Relaxed structures from a DFT study of K on Mg's site in MgAl2O4 (Fd-3m)

They can include metastable forms and reference structures, such as a clean host or a free molecule. Learned potentials proposed many of the starting structures, and made any amorphous part.

A periodic cell (Al24KMg11O48, charge +3, net moment 4 μB), relaxed in DD-RSH-CAM:
84
Lattice="-8.0847 -4.0424 4.0424 -4.0424 4.0424 8.0847 -4.0424 8.0847 -4.0424" pbc="T T T"
Al -4.043 5.918 -2.017
O -5.949 6.166 -1.903
O -9.847 3.776 -0.264
O -4.147 6.176 -0.119
O -5.95 7.961 -0.112
Al -2.158 2.013 -0.001
Al -7.947 4.039 -0.007
Al -6.041 6.064 -0.007
O -3.969 1.89 0.125
O -6.133 4.163 0.113
O -7.971 5.94 0.119
Mg -7.056 1.007 1.013
K -11.111 5.052 1.012
Mg -7.082 9.103 0.995
O -3.974 0.11 1.907
O -10.23 1.897 1.892
O -2.132 1.883 1.893
O -7.972 4.178 1.885
O -6.13 5.947 1.892
Al -2.161 -0.01 2.024
Al -4.07 2.023 2.03
Al -6.033 4.034 2.025
Al -7.945 6.068 2.02
O -8.202 -0.118 2.128
O -5.96 2.144 2.137
O -4.148 3.913 2.121
O -8.191 7.974 2.138
O -12.386 3.776 2.276
O -9.846 6.332 2.277
Mg -5.073 -1.013 3.033
Mg -9.099 3.048 3.024
Mg -5.035 7.056 3.03
O -8.34 -1.763 3.782
O -9.995 -0.118 3.92
O -4.16 2.136 3.922
O -5.936 3.945 3.914
O -8.198 6.169 3.924
O -9.984 7.974 3.931
Al -8.088 0.144 4.034
Al -6.056 2.058 4.029
Al -4.043 4.028 4.007
Al -8.086 8.058 4.036
O -6.192 0.121 4.167
O -7.967 1.961 4.155
Al -12.129 4.039 4.176
O -10.237 4.178 4.15
O -12.003 5.94 4.152
Al -10.102 6.068 4.178
O -6.177 8.142 4.159
O -7.954 9.981 4.168
Mg -11.128 9.103 5.04
Mg -11.109 1.007 5.066
Mg -7.072 5.03 5.051
O -7.955 0.121 5.93
O -6.18 1.961 5.942
O -3.906 4.161 5.946
O -7.963 8.142 5.945
O -12.01 4.163 5.989
O -10.231 5.947 5.992
Al -6.06 0.148 6.063
Al -8.094 2.058 6.066
Al -10.097 4.034 6.089
Al -12.13 6.064 6.081
Al -6.055 8.053 6.068
O -9.985 2.144 6.162
O -8.208 3.945 6.186
O -14.025 6.166 6.173
O -5.943 6.162 6.179
O -12.235 7.961 6.173
Mg -9.09 -1.013 7.049
Mg -5.046 3.044 7.076
Mg -9.092 7.056 7.087
O -8.201 2.136 7.962
O -10.001 3.913 7.975
O -12.241 6.176 7.975
O -10.215 0.11 8.148
Al -10.093 2.023 8.052
Al -8.115 4.028 8.08
Al -14.139 5.918 8.079
O -11.997 1.89 8.153
O -6.176 4.161 8.216
Al -10.098 -0.01 9.961
O -10.229 1.883 9.991
Al -12.123 2.013 9.964

A periodic cell (Al24KMg11O48, charge +2, net moment 1 μB), relaxed in DD-RSH-CAM with forces of up to 0.12 eV/Å left:
84
Lattice="-8.0847 -4.0424 4.0424 -4.0424 4.0424 8.0847 -4.0424 8.0847 -4.0424" pbc="T T T"
Al -4.052 6.046 -2.032
Al -6.048 8.061 -2.023
O -5.985 6.116 -1.916
O -9.94 3.829 -0.198
O -4.172 6.104 -0.116
O -5.989 7.907 -0.099
Al -2.13 2.001 -0.002
Al -8.107 4 -0.017
Al -6.053 6.03 -0.043
O -3.957 1.899 0.114
O -6.213 4.147 0.117
O -8.019 5.957 0.165
Mg -7.053 0.986 0.998
Mg -7.064 9.086 0.969
K -10.795 5.362 1.287
O -3.914 0.109 1.894
O -10.227 1.862 1.884
O -2.11 1.905 1.891
O -8.01 4.221 1.915
O -6.086 5.936 1.896
Al -4.023 2.008 2.019
Al -6.018 4.029 1.985
Al -7.838 6.077 2.029
O -8.191 -0.141 2.13
O -5.952 2.146 2.103
O -4.132 3.9 2.113
O -8.234 7.932 2.097
O -12.313 3.831 2.189
Mg -5.033 -1.012 2.992
Mg -9.113 3.017 2.966
O -10.328 7.04 2.989
Mg -4.998 7.058 3.035
O -8.3 -1.812 3.803
O -9.984 -0.13 3.898
O -4.167 2.125 3.91
O -5.931 3.969 3.878
O -8.236 6.148 3.888
Al -8.116 0.157 3.995
Al -6.061 2.122 3.958
Al -12.178 3.97 4.046
Al -4.005 4.019 4.01
O -9.956 8.031 3.96
Al -7.996 8.072 4.037
O -6.183 0.126 4.106
O -7.947 1.984 4.099
O -10.218 4.098 4.136
O -6.165 8.145 4.135
O -7.983 9.934 4.129
O -12.039 5.856 4.223
Al -10.088 5.853 4.296
Mg -11.106 0.989 5.05
Mg -7.06 5.028 5.051
Mg -11.221 9.134 5.104
O -7.989 0.215 5.854
Al -6.017 0.282 5.871
O -6.158 2.029 5.891
O -3.913 4.154 5.914
O -7.978 8.149 5.916
Al -8.113 2.075 6.034
O -11.985 4.094 5.958
O -10.208 5.89 6.04
Al -6.069 8.062 6.043
Al -10.131 3.966 6.133
Al -12.172 5.999 6.087
Al -14.135 8.032 6.059
O -9.989 2.116 6.169
O -8.221 3.938 6.168
O -14.041 6.105 6.162
O -5.929 6.16 6.169
O -12.217 7.91 6.156
Mg -9.033 -1.02 7.065
Mg -4.998 3.088 7.103
Mg -9.103 7.09 7.102
O -8.181 2.125 7.937
O -9.981 3.88 7.995
O -12.229 6.121 7.972
Al -10.071 1.979 8.079
Al -8.085 4.027 8.082
Al -14.144 6.052 8.068
O -10.185 0.084 8.186
O -11.973 1.879 8.153
O -6.186 4.164 8.185
O -10.201 1.882 9.983
Al -12.098 1.988 9.975

A periodic cell (Al24KMg11O48, charge +1), relaxed in HSE06:
84
Lattice="-8.0847 -4.0424 4.0424 -4.0424 4.0424 8.0847 -4.0424 8.0847 -4.0424" pbc="T T T"
Al -4.045 5.937 -2.031
O -5.974 6.156 -1.903
O -4.347 7.792 -1.752
O -9.883 3.822 -0.245
O -4.165 6.153 -0.107
O -5.967 7.949 -0.103
Al -2.037 2.046 -0.032
Al -8.068 4.011 -0.037
Al -6.066 6.04 -0.004
O -3.934 1.903 0.114
O -6.169 4.152 0.108
O -7.971 5.955 0.122
Mg -7.048 1.001 0.997
Mg -7.084 9.113 0.98
K -11.106 5.036 1.156
O -3.986 0.106 1.912
O -10.245 1.925 1.893
O -2.134 1.891 1.918
O -7.974 4.17 1.905
O -6.126 5.955 1.906
Al -2.161 -0.001 2.017
Al -4.053 2.034 2.015
Al -6.051 4.027 2.016
Al -7.955 6.064 2.017
O -8.21 -0.068 2.083
O -5.958 2.135 2.121
O -4.152 3.927 2.124
O -8.175 7.992 2.129
O -9.816 6.359 2.291
Mg -5.087 -1.031 3.044
Mg -9.086 3.014 3.014
Mg -5.037 7.077 3.062
O -8.301 -1.807 3.82
O -10.04 -0.068 3.904
O -4.164 2.133 3.917
O -5.953 3.934 3.912
O -8.174 6.181 3.929
O -9.972 7.987 3.932
Al -8.11 0.014 4.008
Al -6.069 2.037 4.021
Al -4.039 4.043 4.04
Al -8.064 8.093 4.03
O -7.972 1.914 4.148
O -10.219 4.153 4.131
O -11.985 5.921 4.125
O -6.181 8.203 4.135
O -6.172 0.118 4.168
Al -12.13 4.019 4.158
Al -10.084 6.063 4.157
O -7.986 9.999 4.155
Mg -7.067 5.029 5.044
Mg -11.126 9.104 5.02
Mg -11.116 1.007 5.07
O -6.171 1.964 5.949
O -3.925 4.149 5.935
O -7.987 8.156 5.934
O -7.955 0.112 5.955
O -11.995 4.137 5.977
O -10.199 5.932 5.976
Al -14.127 8.064 6.031
Al -6.059 0.137 6.054
Al -8.096 2.03 6.052
Al -10.089 4.02 6.08
O -14.005 6.123 6.114
Al -12.121 6.06 6.07
O -5.991 6.187 6.124
O -12.177 7.947 6.119
O -9.992 2.129 6.167
O -8.198 3.934 6.161
Mg -9.089 -1.015 7.069
Mg -5.038 3.07 7.08
Mg -9.09 7.061 7.093
O -8.192 2.135 7.956
O -9.987 3.919 7.967
Al -14.122 6.05 8.046
O -12.191 6.135 7.952
Al -10.102 2.011 8.087
Al -8.095 4.04 8.067
O -10.208 0.102 8.177
O -12.007 1.905 8.187
O -6.185 4.148 8.212
O -10.211 1.9 9.983
Al -12.138 2.032 10.088
Al -14.137 4.038 10.087

A periodic cell (Al24KMg11O48, charge +1, net moment 2 μB), relaxed in DD-RSH-CAM:
84
Lattice="-8.0847 -4.0424 4.0424 -4.0424 4.0424 8.0847 -4.0424 8.0847 -4.0424" pbc="T T T"
Al -4.079 6.046 -1.998
Al -6.088 8.062 -2.002
O -6.007 6.124 -1.878
O -4.176 6.134 -0.068
O -6.001 7.942 -0.056
Al -2.035 2.036 -0.021
Al -7.948 4.021 -0.007
Al -6.049 6.062 0
O -3.927 1.902 0.118
O -6.142 4.14 0.132
O -7.989 5.916 0.143
Mg -7.055 1.013 1
K -10.998 5.042 1.009
Mg -7.098 9.103 1.004
O -3.935 0.107 1.91
O -10.235 1.921 1.871
O -2.137 1.898 1.906
O -7.981 4.157 1.899
O -6.145 5.927 1.921
Al -4.03 2.01 2.021
Al -6.036 4.018 2.034
Al -7.951 6.063 2.037
O -8.225 -0.065 2.078
O -5.948 2.133 2.133
O -4.155 3.915 2.14
O -8.201 7.978 2.148
O -12.372 3.808 2.252
O -9.836 6.346 2.299
Mg -5.048 -1.013 3.031
Mg -9.108 3.015 3.033
Mg -5.028 7.062 3.032
O -8.312 -1.791 3.802
O -10.039 -0.066 3.904
O -4.166 2.138 3.928
O -5.955 3.93 3.92
O -8.205 6.181 3.937
O -9.994 7.981 3.934
Al -8.118 0.02 4.004
Al -6.068 2.031 4.022
Al -4.055 4.04 4.027
Al -12.16 4.008 4.059
Al -8.101 8.089 4.052
O -6.196 8.157 4.136
O -7.966 9.995 4.138
O -6.171 0.118 4.168
O -7.97 1.911 4.151
O -10.22 4.173 4.155
O -11.996 5.95 4.158
Al -10.108 6.062 4.18
Mg -7.083 5.034 5.05
Mg -11.139 9.104 5.04
Mg -11.124 1.002 5.074
O -7.95 0.123 5.942
O -6.177 1.96 5.944
O -3.905 4.154 5.933
O -7.987 8.205 5.934
O -12.01 4.157 5.952
O -10.221 5.951 5.995
Al -6.068 0.147 6.06
Al -8.102 2.039 6.053
Al -10.106 4.027 6.074
Al -12.134 6.044 6.06
O -5.999 6.194 6.128
Al -6.081 8.081 6.066
O -9.996 2.14 6.17
O -8.212 3.931 6.173
O -14.026 6.167 6.159
O -12.235 7.95 6.166
Mg -9.077 -1.028 7.038
Mg -5.043 3.069 7.08
Mg -9.057 7.075 7.086
O -13.878 7.8 7.788
O -8.205 2.136 7.955
O -9.992 3.925 7.968
O -12.241 6.166 7.955
O -10.213 0.112 8.139
Al -10.105 2.038 8.069
Al -8.078 4.043 8.083
Al -14.158 5.924 8.076
O -12.003 1.9 8.189
O -6.186 4.154 8.199
Al -10.105 0.001 9.951
O -10.206 1.888 9.983
Al -12.158 2.053 10.077
